Within r2SCAN, CuGdSb2(201) surface in P4/nmm is found to have a work function φ of 4.31 eV.

Within r2SCANh, Mg32Si15C in Im-3m is found to have a theoretical bandgap of 0.72 eV.

Bi2Ca3Ge3O12 in Ia-3d was studied in r2SCAN, where its theoretical bandgap equals 3.29 eV.

The (0001) surface of NaMg3Al8 in P3m1 was studied in RPBE (remark: on the first side of (0001), nearest to Al and Mg), where its RPBE energy barrier for dissociative chemisorption of H2(g) equals 1.01 eV and its transition-state energy ETS for dissociative adsorption of H2 with the RPBE functional equals 1.01 eV.

Within r2SCAN, GaZn3Zr2 in R-3m is found to have a largest atomic magnetic moment of 0.58 μ_B, a saturation magnetic polarisation Js of 0.00 T, an abs(P(EF)) of 0.00 % and an energy of the lowest non-ferromagnetic order relative to the ferromagnetic state of -17 meV per magnetic atom.

Within r2SCAN, Ge3Ir4La2Zn(112) surface in P-4m2 is found to have a work function φ of 3.89 eV.

Li5Mn2Ni3O10 in P-1 was studied in r2SCAN+U, where its magnetic moment equals 0.00 μ_B/atom.

V4Ru5Zn in R-3m was studied in r2SCAN, where its rigidity modulus equals 112 GPa and its tensile modulus equals 292 GPa.

orthorhombic Ge2Mo(102) surface was studied in r2SCAN, where its oxygen adsorption energy calculated with the r²SCAN functional equals -0.61 eV, its nitrogen adsorption energy calculated with the r²SCAN functional equals -0.66 eV and its nitrogen adsorption energy minus oxygen adsorption energy with the r2SCAN meta-GGA functional equals -0.052 eV.

Within RPA on RPBE's orbitals, for r2SCAN's lowest face, ErSiH in Cmcm is found to have a surface energy γ (RPA) of 1.19 J/m^2.

Within r2SCAN, Ag3SnTe3 in P21/c is found to have an E_form of -0.07 eV/atom.

Within r2SCAN+U, CaCoOTe(11-20) surface in P63mc is found to have a surface energy per unit area of 0.47 J/m^2.

Within the study of a defect (r2SCAN+rVV10, against HSE06's band edges), bismuth on the magnesium site in B8 MgTe is found to have a defect formation energy (DFE) with EF at the center of the band gap, under defect-favoring growth conditions of 0.44 eV.

As2Ca4Te(112) surface in I-42d was studied in r2SCAN+rVV10, where its surface energy per unit area equals 0.86 J/m^2.

CTiV in Pnma was studied in r2SCAN, where its D_calc equals 5.13 g/cm³, its decomposition energy (negative if stable) equals 78 meV per atom, its cohesive energy equals 6.28 eV/atom and its DOS at the Fermi level equals 0.57 per eV per atom.

The (10-10) surface of Fe3Al2Ge in P63/mmc was studied in r2SCAN, where its work function φ equals 4.61 eV.

Within r2SCAN+rVV10, CdNaTbTe3 in Cmcm is found to have an E_form of -1.15 eV/atom.

Cr on Zn's site in Zn2SiO4-III in Pnma was studied in the study of a defect in HSE06 (with r2SCAN's lattice and size correction), where its donor level below the CBM (HSE06) equals 1.77 eV and its deepest defect level from the nearest band edge (HSE06) equals 1.77 eV.

Within r2SCAN, Co3SiU2 in P63/mmc is found to have a D_calc of 13.39 g/cm³, a decomposition energy (negative if stable) of -60 meV per atom, a cohesive energy of 5.35 eV/atom and a DOS at the Fermi level of 0.83 per eV per atom.

The (131) surface of Mn6N in C2/m was studied in RPBE (remark: relaxed again to a b axis 10% shorter than its try's), where its adsorption energy of atomic hydrogen at the GGA-RPBE level equals -0.55 eV, its adsorption energy of atomic nitrogen at the GGA-RPBE level equals -1.43 eV and its hydrogen adsorption energy minus nitrogen adsorption energy calculated with the RPBE functional equals 0.88 eV.

Li4Pd3Ga in Immm was studied in r2SCAN, where its rigidity modulus equals 28 GPa and its tensile modulus equals 73 GPa.

Within r2SCAN, Al4MgNi(101) surface in Pmma (no spin) is found to have a surface energy per unit area of 1.15 J/m^2.

AlAu4 in P213 (no spin) was studied in r2SCAN, where its V/N equals 17.0 A^3/atom. When AlAu4 (P213) is measured, the volume is 16.59 Å³/atom (diffraction).

InSSe in P21/c was studied in r2SCAN+rVV10, where its V/N equals 25.8 A^3/atom.